DFT results

- Fe5Ni (P4/mmm): LDA (remark: not the ground state) magnetic moment 2.14 μB per atom
- BaAl2Si2 (P-3m1): PBEsol lattice constant a 4.218 Å, lattice constant c 7.662 Å, density 3.482 g/cm³, mean distance to the nearest neighbour 2.683 Å
- Y2Co4SiGeAs2 (Amm2): r2SCAN formation energy -0.73 eV per atom
- La2GaSi2 (P4/mbm): HISS lowest optical phonon at the zone centre (negative if imaginary) 61.68 cm⁻¹
- La3In2 (Immm): HSEsol+SOC density of states within about 0.2 eV of the Fermi level 0.615 states/eV per atom
- La3O4I (P4/mmm): PET-MAD-S 1.6 (machine-learned potential) volume 20.6 Å³ per atom
- h-magnesia: rigid-ion Morse (force field) volume 11.3 Å³ per atom; vs experiment: MgO (Fm-3m): volume = 9.34 Å³/atom (300 K, diffraction)
- MgY2HfO6 (R-3): r2SCAN formation energy -3.59 eV per atom
- BaMg2Pb3S6 (C2/m): r2SCAN hole mass (harmonic mean over directions) 0.410 m_e
- ScSb3Se2Te4 (Pm): optB88-vdW hole mass (harmonic mean over directions) 0.231 m_e
- LiCuAl2Se4 (I-4): r2SCAN (remark: without LO-TO splitting) highest zone-center phonon 382 cm⁻¹
- CaLaIn4 (Imm2), uniaxial strain ε = -3% along [100]: r2SCAN (remark: without LO-TO splitting) highest zone-center phonon 160 cm⁻¹
- LiNbTe2 (P63/mmc): PBEsol (remark: doubtful) static dielectric constant 19.4
- MoRh (R-3m): optPBE-vdW calculated band gap 0.00 eV; vs experiment: MoRh (phase not stated): band gap = 0 eV (a metal, no gap)
- Mg2Zn3S5 (Imm2): HSE06 calculated band gap 3.71 eV
- YAu2Ge2 (I4/mmm): TM density of states within about 0.2 eV of the Fermi level 0.244 states/eV per atom